Computed values

hexagonal FeGe (P6/mmm) by MACE-MPA-0 (a learned potential that was trained on PBE), at its own relaxed structure and not DFT's => average volume per atom 14.2 A^3/atom [lab value: FeGe (P213): volume = 12.89 Å³/atom (diffraction)]
KLuW2O8 (C2/c) by PBEsol => enthalpy of formation -2.60 eV per atom
Li2BeF4 (R-3) by HSE06 => average volume per atom 10.9 A^3/atom [lab value: volume = 10.82 Å³/atom (diffraction)]
Li(H2SeO3)(HSeO3) (Pc) by vdW-DF3-opt2 => average volume per atom 10.6 A^3/atom [lab value: volume = 10.82 Å³/atom (diffraction)]
ZrSe3 (P21/m) by r2SCAN+rVV10 => enthalpy of formation -1.24 eV per atom
beta-Ba2TiO4 by vdW-DF-cx => average volume per atom 17.4 A^3/atom [lab value: volume = 17.61 Å³/atom (diffraction)]
holmium orthoferrite (HoFeO3) by LDA (remark: 4f moments left out) => magnetic moment per atom 0.20 μ_B/atom [lab value: saturation moment per atom = 0.0082 μB (orthoferrite, in a saturating field, weak ferromagnetic moment of canted antiferromagnet)]
CsSmGeSe4 (P212121) by revPBE => enthalpy of formation -1.14 eV per atom
CaB6 (Pm-3m) by LAK => polycrystalline shear modulus G 92.2 GPa, E_iso 231 GPa, isotropic Poisson ratio ν 0.252, elastic stiffness coefficient c11 459 GPa, elastic stiffness coefficient c12 3.4 GPa, elastic stiffness coefficient c13 3.4 GPa [lab value: Young's modulus = 451.11 GPa (293 K)]
chalcocyanite (CuSO4) by revTPSS (remark: in its own antiferromagnetic order) => magnetic moment per atom 0.00 μ_B/atom
TiFe (Pm-3m) by r2SCAN+D4 => polycrystalline shear modulus G 118 GPa, E_iso 299 GPa, isotropic Poisson ratio ν 0.262, elastic stiffness coefficient c11 430 GPa, elastic stiffness coefficient c12 98.7 GPa, elastic stiffness coefficient c13 98.7 GPa [lab value: C11 = 310 GPa (B2 (CsCl type), ultrasonic resonance and velocity), C12 = 86 GPa (B2 (CsCl type), ultrasonic resonance and velocity)]
LiH (Fm-3m), at the r2SCAN geometry by r2SCAN with independent particles and r2SCAN's gap, at 589 nm => refractive index (RI) 2.05, Δn 0.000 [lab value: refractive index = 1.9847 (at 589.2 nm, 298 K, prism refraction)]
C15 ErPt2 by PBEsol => enthalpy of formation -1.12 eV per atom [lab value: formation enthalpy = -323.3 kJ/mol (powder, direct synthesis calorimetry)]
spinel ZnCr2S4 (Fd-3m) by HSE06 => bulk modulus K 96 GPa [lab value: bulk modulus = 96 GPa (300 K, synchrotron powder XRD in a diamond anvil cell with helium)]
AlB2-type ZrB2 by vdW-DF-cx => polycrystalline shear modulus G 236 GPa, E_iso 535 GPa, isotropic Poisson ratio ν 0.136, elastic stiffness coefficient c11 570 GPa, elastic stiffness coefficient c12 57.4 GPa, elastic stiffness coefficient c13 128 GPa [lab value: shear modulus = 220 GPa (ceramic), Young's modulus = 495 GPa, Poisson's ratio = 0.144 (298 K), C11 = 567.8 GPa (single crystal, 300 K), C12 = 57 GPa (hexagonal), C13 = 120.5 GPa (single crystal, 300 K)]
α-SrSiO3 by rVV10 => cell length a 12.393 Å, b-axis lattice constant 7.180 Å, c-axis length 10.994 Å, β 111.49 deg [lab value: a = 12.305, b = 7.129, c = 10.861 Å (single crystal, single-crystal diffraction, on the paper's own axes)]